First-principles data

Within PW91, Co [Im-3m] is found to have a magnetic moment of 1.70 Bohr magnetons per atom. When it is measured, the saturation moment per atom is 1.41 μB (bcc).
Within PBEsol, rocksalt GdS (+3% biaxial strain in the (11-20) plane) is found to have a volume per atom of 21.9 A^3/atom.
Within GFN1-xTB (tight binding), RuO2 [Pa-3] is found to have a bulk modulus K of 184 GPa. When it is measured, the bulk modulus is 399 GPa (cubic Pa-3).
Within PBEsol, orthorhombic Mg₆SnS₄Te₃ [Immm] is found to have a volume per atom of 22.1 A^3/atom.
Within PBEsol+D3(BJ), cubic Cd₄SeS₃ [P4̄3m] (remark: doubtful) is found to have a mean high-frequency relative permittivity of 7.388 and a directionally averaged long-wavelength refractive index of 2.718. In the lab, CdSe0.25S0.75 (alloy, P63mc) shows a refractive index of 2.32 (film, transmission).
cubic PtPdSi [F4̄3m] was studied in PBEsol, where its lowest ω_opt(Γ) (< 0 if imaginary) equals 176.9 cm^-1.
willemite-II Si3N4 [I-43d] (+1.5% biaxial strain in the (111) plane) was studied in BLYP, where its strain energy equals 7.842 meV/atom and its mean biaxial stress (tension positive) equals 8.067 GPa.
Within TPSS, rhombohedral Ga₂CO [R3̄m] is found to have a computed energy band gap of 0.00 eV.